Computed values

Crystal  Space group  System  measured  Theory  Remark  ω_max(Γ) [cm-1]
β-InSe  No. 194  +2% biaxial strain parallel to (0001), zero out-of-plane strain  unstrained InSe (P63/mmc): highest zone-centre phonon = 226.7 cm⁻¹ (single crystal, Raman)  r2SCAN+D3(BJ)  without LO-TO splitting  220
trigonal Ba3H14SrZn3  No. 157  -  -  SevenNet-l3i5 (machine-learned potential)  without LO-TO splitting  1770